According to PBE+D3(BJ), Mo4SSe5Te2 (Pm, No. 6) (uniaxial strain ∥ [010]: -2.25%) has a volume of 20.1 Å³/atom.
At the DFT (PBE) level, As2O6Sr (P-31m, No. 162) (constrained to the CaAs2O6 lattice) shows an elastic constant C13 of 93.74 GPa, an elastic constant C33 of 172.6 GPa, an elastic constant C44 of 67.94 GPa, a Poisson's ratio (Hill average) of 0.300, a longitudinal speed of sound in a polycrystal of 6.938 km/s and a transverse speed of sound in a polycrystal of 3.706 km/s.
According to r²SCAN+D3(BJ), trigonal tellurium has a volume of 34.0 Å³/atom. In experiments on it, the volume is 33.77 Å³/atom (diffraction).
At the HSE06@PBE level, Li2O6PTa (R-3, No. 148) shows a theoretical band gap of 5.41 eV.
According to DFT-LDA, MgO2Zn (P-4m2, No. 115) (ε_biax = -3% in the (001) plane, all other strains zero) (remark: without LO-TO splitting) has a highest zone-center phonon frequency of 620 cm-1.
At the SevenNet-l3i5 (machine-learned potential) level, Sr3ZrRuO7 (I4mm) shows a bulk modulus of 134 GPa.
At the revPBE level, B2 YRh (Pm-3m) (at 2 GPa) shows a theoretical band gap of 0.00 eV.
At the DFT (PBEsol) level, Pb3SeSnTe3 (P4/mmm, No. 123) (uniaxial strain ∥ [110]: +1%) shows a lattice constant a of 4.479 Å, a lattice constant c of 12.63 Å, a density of 7.880 g/cm³, a mean distance to the nearest neighbour of 3.100 Å, a shortest distance from Te to its first shell of neighbours of 3.116 Å and a longest distance from Te to its first shell of neighbours of 3.264 Å.
At the r2SCAN meta-GGA level, ZnCdO2 (P4/mmm) (+1.2% biaxial strain in the (100) plane) shows a theoretical band gap of 0.00 eV.
According to WC, C15 CaPt2 has a volume of 18.4 Å³/atom.
At the DFT (PBE) level, CdFeO2 (Pmmm) shows a net magnetic moment of 0.00 μB/atom.
At the DFT (PBE) level, TaNbN2 (P-6) shows a formation energy of -1.40 eV/atom.
According to PET-MAD-S 1.6 (machine-learned potential), CuH6Zr (R-3m, No. 166) has a volume of 6.3 Å³/atom.
At the DFT (PBEsol) level, Mn3O6Se (R3, No. 146) (constrained to the Mn3TeO6 lattice) shows a net magnetic moment of 0.70 μB/atom.
According to MS2, calcite-type nickel carbonate has a largest spin moment on one atom of 1.688 μB. When NiCO3 (R-3c) is measured, the ordered moment is 1.9 μB (for Ni, at 4.5 K, by neutron diffraction, on a powder).
According to r²SCAN+rVV10, Hf2MoN4Zr (P3m1, No. 156) (remark: doubtful: it includes the strain energy of another functional's geometry) has a formation energy of -1.29 eV/atom.
At the DFT (PBEsol) level, orthorhombic barium fluoride (Pnma, No. 62) (remark: doubtful) shows a volume of 17.5 Å³/atom. In the lab, BaF2 (Fm-3m) shows a volume of 19.86 Å³/atom (diffraction).
According to DFT (PBEsol), α-H2NNa (uniaxial strain ∥ [001]: +1.5%) has a theoretical band gap of 1.86 eV.
According to DFT (PBEsol), Mg2ZnO3 (Immm) (+1.5% biaxial strain in the (001) plane) has a volume of 9.7 Å³/atom.
At the DFT-LDA level, AsSeTeY (R3m, No. 160) shows a formation energy of -0.67 eV/atom.
At the DFT (PBEsol) level, Mg2Te3O8 (C2/c) shows a hole mass (harmonic mean over directions) of 1.379 m_e.
At the DFT (PBEsol) level, AlGa3P4 (P-43m, No. 215) shows a formation energy of -0.45 eV/atom.
According to DFT (PBE), Al2Cu3Ir3 (R-3m, No. 166) has a formation energy of -0.13 eV/atom.
At the DFT (PBEsol) level, Cd5HgSe6 (P-3m1) shows a lattice constant a of 3.980 Å, a lattice constant c of 19.56 Å, a density of 7.655 g/cm³ and a mean distance to the nearest neighbour of 2.812 Å.
According to r2SCAN meta-GGA, As3LaSb2 (P-6m2, No. 187) (+1.5% isotropic strain within the (10-10) plane) has a volume of 26.9 Å³/atom.
At the r2SCAN meta-GGA level, As2In4PSb (P3m1, No. 156) (P3m1-type order, 10% pairs of dissimilar atoms) shows a volume of 29.4 Å³/atom.
According to r2SCAN meta-GGA, Cu5Ge2 (R-3m, No. 166) has a density of states within about 0.2 eV of the Fermi level of 0.300 states/eV per atom.
At the DFT-LDA level, Al2As4GaSc (I4/mmm, No. 139) (remark: doubtful: it includes the strain energy of another functional's geometry) shows a formation energy of -0.40 eV/atom.
At the DFT (PBE) level, L12 Fe3Ni (remark: doubtful) shows a formation energy of 0.03 eV/atom.
According to PBE0@PBE, CdMg3S4 (P3m1, No. 156) has a theoretical smallest direct gap of 3.874 eV.
According to WC, GaInO6Y2 (R3, No. 146) has a theoretical band gap of 2.74 eV.
At the DFT (PBE) level, a freestanding sheet of CeTe3 (cerium tritelluride) (ε_biax = -2% in plane) shows a work function of 4.39 eV.